DFT results

| crystal | symmetry | system | theory | remark | result | lab value |
|---|---|---|---|---|---|---|
| Ti (titanium) | - | (10$\bar{1}$0) surface slab, ~10 Å thick | RPBE | - | density of electronic states g(E) within roughly 0.2 eV on either side of the Fermi level 1.680 states/eV per atom | - |
| ScTaB$_2$ | Pmn2$_1$ | (100) face, t$_{film}$ = 6.3 Å | PBEsol | - | density of electronic states g(E) within roughly 0.2 eV on either side of the Fermi level 0.413 states/eV per atom | - |
| HfTaS2Se2 | Pm | two-dimensional (2D) nanosheet, 2 monolayers | optB88-vdW | - | density of electronic states g(E) within roughly 0.2 eV on either side of the Fermi level 0.375 states/eV per atom | - |
| NbIrSi | Pnma | (001) face, t$_{film}$ = 7.3 Å | LDA | - | density of electronic states g(E) within roughly 0.2 eV on either side of the Fermi level 0.789 states/eV per atom | - |
| AuNiSn | - | (001) film, about 12 Å thick | LDA | - | density of electronic states g(E) within roughly 0.2 eV on either side of the Fermi level 0.681 states/eV per atom | - |
| CaFe$_2$P$_2$ | - | (101) surface slab, ~7 Å thick | r2SCAN | doubtful | density of electronic states g(E) within roughly 0.2 eV on either side of the Fermi level 0.993 states/eV per atom | - |
| tetragonal tungsten disilicide | I4/mmm | (001) face, t$_{film}$ = 3.9 Å | AM05 | - | density of electronic states g(E) within roughly 0.2 eV on either side of the Fermi level 1.037 states/eV per atom | - |
| L12 PtNi$_3$ | - | (111) face, t$_{film}$ = 8.4 Å | LDA | - | density of electronic states g(E) within roughly 0.2 eV on either side of the Fermi level 1.853 states/eV per atom; near-E$_F$ spin polarization -70.17 %; maximum local spin moment 0.691 μB | - |
| ZrC (zirconium carbide) | - | (001) surface slab, ~12 Å thick, outermost Zr replaced by Ti | PBE | - | density of electronic states g(E) within roughly 0.2 eV on either side of the Fermi level 0.189 states/eV per atom | - |
| hcp Zn | P63/mmc | (0001) surface, 4.9 Å film | PBEsol | - | density of electronic states g(E) within roughly 0.2 eV on either side of the Fermi level 0.289 states/eV per atom | - |
| L12 Pd3Fe | Pm-3m | - | PBEsol | - | density of electronic states g(E) within roughly 0.2 eV on either side of the Fermi level 0.901 states/eV per atom; ⟨v$_F$⟩ 3.002 10⁵ m/s; near-E$_F$ spin polarization -45.74 %; maximum local spin moment 3.209 μB | ordered moment 2.73 μB (ordered AuCu3 type, for Fe) |
| WRuO4 | Cmmm | (100) surface, 13.5 Å film | r2SCAN | - | density of electronic states g(E) within roughly 0.2 eV on either side of the Fermi level 0.547 states/eV per atom | - |
| Pt$_2$Al$_3$ | P$\bar{3}$m1 | - | PBE | - | density of electronic states g(E) within roughly 0.2 eV on either side of the Fermi level 0.175 states/eV per atom | - |
| AlTaCSi | R3m | (11-20) surface, 4.6 Å film | r2SCAN | - | density of electronic states g(E) within roughly 0.2 eV on either side of the Fermi level 0.334 states/eV per atom | - |
| CuO (cupric oxide) | P4$_2$/mmc | (101) face, t$_{film}$ = 5.1 Å | PBE+U | - | density of electronic states g(E) within roughly 0.2 eV on either side of the Fermi level 0.553 states/eV per atom | - |
| GeNiSi | F$\bar{4}$3m | (110) face, t$_{film}$ = 5.9 Å | PBEsol | - | density of electronic states g(E) within roughly 0.2 eV on either side of the Fermi level 0.544 states/eV per atom | - |
| ordered Hf$_{0.5}$Ti$_{0.5}$Si | Pmc2$_1$ | (010) face, t$_{film}$ = 5.1 Å | PBE | - | density of electronic states g(E) within roughly 0.2 eV on either side of the Fermi level 1.122 states/eV per atom | - |
| monoclinic tungsten diphosphide | - | (100) face, t$_{film}$ = 11.1 Å | vdW-DF2 | - | density of electronic states g(E) within roughly 0.2 eV on either side of the Fermi level 0.439 states/eV per atom | - |
| MnFe$_2$ | Fmmm | (001) face, t$_{film}$ = 18.1 Å | PBE | - | density of electronic states g(E) within roughly 0.2 eV on either side of the Fermi level 1.205 states/eV per atom; near-E$_F$ spin polarization 36.91 %; maximum local spin moment 2.310 μB | - |
| Mo$_2$C (dimolybdenum carbide) | Pbcn | (010) face, t$_{film}$ = 6.1 Å | PBE | - | density of electronic states g(E) within roughly 0.2 eV on either side of the Fermi level 0.783 states/eV per atom | - |
| CoAgSn$_2$ | Pmn2$_1$ | (010) face, t$_{film}$ = 6.9 Å | r2SCAN | - | density of electronic states g(E) within roughly 0.2 eV on either side of the Fermi level 0.839 states/eV per atom | - |
| SnGe4Si | P3m1 | - | PW91 | doubtful | density of electronic states g(E) within roughly 0.2 eV on either side of the Fermi level 0.045 states/eV per atom | - |
| InP | - | (001) film, about 14 Å thick, with Al for the outermost In | PBE | doubtful | density of electronic states g(E) within roughly 0.2 eV on either side of the Fermi level 0.518 states/eV per atom | - |
| V$_2$NbTa$_2$C$_5$ | Immm | - | PBE | - | density of electronic states g(E) within roughly 0.2 eV on either side of the Fermi level 0.460 states/eV per atom | - |
| Ni2In-type Zr$_2$Al | - | (11$\bar{2}$0) face, t$_{film}$ = 9.7 Å | PBE | - | density of electronic states g(E) within roughly 0.2 eV on either side of the Fermi level 1.159 states/eV per atom | - |
| AgCuAl$_3$ | P3m1 | - | r2SCAN | - | density of electronic states g(E) within roughly 0.2 eV on either side of the Fermi level 0.248 states/eV per atom | - |
| NiAuSn8 | C222 | (010) surface, 17.5 Å film | PBE | doubtful | density of electronic states g(E) within roughly 0.2 eV on either side of the Fermi level 0.472 states/eV per atom | - |
| MoReS$_4$ | Cc | 2D sheet, layer number N = 1 | r2SCAN+D3(BJ) | - | density of electronic states g(E) within roughly 0.2 eV on either side of the Fermi level 0.567 states/eV per atom | - |
| RuCuBC | Amm2 | (010) face, t$_{film}$ = 5.3 Å | rev-vdW-DF2 | - | density of electronic states g(E) within roughly 0.2 eV on either side of the Fermi level 0.762 states/eV per atom | - |
| BaScGeSi | - | (010) surface slab, thickness: approx. 8 Å, indexing: ordered cell, substitution: Sn for outermost Ge | PBE | - | density of electronic states g(E) within roughly 0.2 eV on either side of the Fermi level 0.782 states/eV per atom | - |
| Nb2WMo2 | R-3m | - | PBEsol | - | density of electronic states g(E) within roughly 0.2 eV on either side of the Fermi level 0.528 states/eV per atom | - |
| L12 Ni$_3$Mn | Pm$\bar{3}$m | (111) face, t$_{film}$ = 4.0 Å | PBEsol | - | density of electronic states g(E) within roughly 0.2 eV on either side of the Fermi level 1.164 states/eV per atom; near-E$_F$ spin polarization -55.00 %; maximum local spin moment 3.470 μB | - |